* Mg₂SeS (P3m1), 3 + 3 superlattice: r²SCAN calculated band gap Eg 3.42 eV
* InAl₅N₄P₂ (P3m1): LDA DOS within ~0.4 eV of EF 0.121 states/eV per atom
* Cd4ZnSTe4 (R3m): r²SCAN calculated minimum vertical band gap 0.771 eV
* Ti-Rh-Co-Ni compound Ti₂Rh₂Co₃Ni (Fmmm): GGA-PBEsol lowest optical phonon frequency at Γ (imaginary shown as negative) 111.7 cm⁻¹
* Hf2TiSe3Te3 (P3m1), at 0.5 GPa: r²SCAN+D3(BJ) (remark: without LO-TO splitting) highest phonon wavenumber at q = 0 (without LO–TO splitting) 273 cm⁻¹
* AuInTe₂ (gold indium telluride) (P1), +1.6% biaxial strain in the (001) plane: GGA-PBEsol (remark: doubtful) average electronic part of the relative permittivity 15.48, polarization-averaged long-wavelength refractive index 3.934 [experimental value: AuInTe2 (amorphous): refractive index = 3.8 (film, at 650 nm)]
* CsIO3 (R3m), on the lattice of RbIO3: HSE06 calculated minimum vertical band gap 4.088 eV [experimental value: unstrained CsIO3 (R3m): band gap = 4.2 eV (powder)]
* Mg₈SeSTe₆ (Pm), +2% uniaxial strain along [010], other dimensions held: PET-MAD-S 1.6+D3(BJ) (machine-learned potential) (remark: without LO-TO splitting) highest phonon wavenumber at q = 0 (without LO–TO splitting) 318 cm⁻¹
* double perovskite Sr2AlTaO6 (Fm-3m), +3% biaxial strain in the (110) plane: GGA-PBEsol ε(0) 36.7 [experimental value: unstrained Sr2AlTaO6 (Fm-3m): static permittivity = 12]
* ZnHg₃SSeTe₂ (Cm): r²SCAN avg. distance from Hg to its 4 NNs 2.742 angstrom, avg. distance from Zn to its 4 NNs 2.527 angstrom
* TiSi₄C₅ (I4̄), +3.6% biaxial strain in the (001) plane: r²SCAN E_strain 28.74 meV/atom, mean in-plane stress (negative in compression) 11.31 GPa
* Zr2Ru (P-3m1): r²SCAN-L calculated band gap Eg 0.00 eV
* CaY₂SnO₆ (calcium yttrium tin oxide) (R3): GGA-PBEsol E_f -2.95 eV/atom
* In₃Al₂AsSb₄ (R3m), at 2 GPa: AM05 cell volume per atom 30.2 Å3/atom
* In₅Ga₂Sb₃As₄ (R3m), -1.2% uniaxial strain along [0001]: CHGNet 0.3.0 (machine-learned potential) E_strain 0.264 meV/atom, longitudinal stress in uniaxial tension (+) or compression (−) -0.212 GPa
* Pt₃GeSi₂ (C222), on the lattice of Pt3PdSi2: HSE12s calculated band gap Eg 0.00 eV
* Ba-Pd-Cu compound Ba₂PdCu (Amm2): MACE-MPA-0 (machine-learned potential) lowest optical phonon frequency at Γ (imaginary shown as negative) 61.31 cm⁻¹
* Ge₃Si₇ (R3m), +1.5% biaxial strain in the (0001) plane: AM05 cell volume per atom 21.4 Å3/atom
* Ti2ZnN (R-3m): mBEEF calculated band gap Eg 0.00 eV
* CuAl2AsS2 (I-4m2): r²SCAN cell volume per atom 19.8 Å3/atom
* AlB₂N₃ (P3m1), +1% biaxial strain in the (11-20) plane: r²SCAN cell volume per atom 7.5 Å3/atom
* LaBiO2Se (I4mm): GGA-PBEsol lowest optical phonon frequency at Γ (imaginary shown as negative) 65.50 cm⁻¹
* YAl₂GaN₄ (yttrium aluminum gallium nitride) (Pmm2): RPA@r²SCAN E_f -1.20 eV/atom
* KLiCdO₂ (potassium lithium cadmium oxide) (P3m1): AFQMC crystal binding energy relative to isolated atoms 3.317 eV/atom